DFT results

| Compound | Symmetry | experimental value | Functional | Volume [Å³/atom] |
|---|---|---|---|---|
| Fe7Co | Fm-3m, no. 225 | - | MEAM (force field) | 11.7 |
| Tl2PdClBr3 | Amm2 | - | PET-OMat-S (machine-learned potential) | 35.7 |
| CsAuF6 | R-3m, no. 166 | - | PBEsol+D3 | 17.3 |
| HfSeTe | F-43m, no. 216 | - | GGA-PBEsol | 27.6 |
| Cs2NbSeCl5 | I4mm, no. 107 | - | HSE | 33.7 |
| MnFe3Pt4Ni5 | Cm, no. 8 | - | PET-OMat-S (machine-learned potential) | 12.9 |
| BaAgHgGa3 | P63/mmc | - | HSE12s | 23.0 |
| Zn3Si2GeP6 | C2, no. 5 | - | HSE | 19.4 |
| Hg4SSe3 | Amm2 | - | r²SCAN | 28.8 |
| CeNiAl3Si | Cm, no. 8 | - | HSE | 16.8 |
| W2Al | P-3m1, no. 164 | - | r2SCAN+SOC | 15.5 |
| FeCo2Ni4 | R3m | - | MACE-MPA-0 (machine-learned potential) | 11.1 |
| MgSnCoF6 | P312 | - | GGA-PBEsol | 13.8 |
| Ba3In2O4S2 | I4/mmm | - | HSE | 20.0 |
| TiIr4Al5 | P4/mmm, no. 123 | - | r²SCAN | 14.0 |
| K3H2F | Immm, no. 71 | - | SevenNet-l3i5 (machine-learned potential) | 21.7 |
| ZnHfO3 | R-3, no. 148 | - | HSE | 11.5 |
| NiAu4Cu5 | P4/mmm, no. 123 | - | EAM (force field) | 13.9 |
| Ca2MgPAs | Cmc21, no. 36 | - | GGA-PBEsol | 23.9 |
| Ru2NiGeSi2 | P4/mmm, no. 123 | - | GGA-PBEsol | 12.4 |
| Au3In5Sb | Imm2, no. 44 | - | BEEF-vdW | 26.5 |
| β-quartz GeO2 | P6222, no. 180 | GeO2 (P42/mnm): volume = 9.21 Å³/atom (diffraction) | MACE-MPA-0 (machine-learned potential) | 16.8 |
| La4SbSe3 | Pmmm, no. 47 | - | PET-MAD-S 1.6 (machine-learned potential) | 30.0 |
| In2Ga3N3As2 | Cm, no. 8 | - | r2SCAN+D3(BJ)-ATM | 16.7 |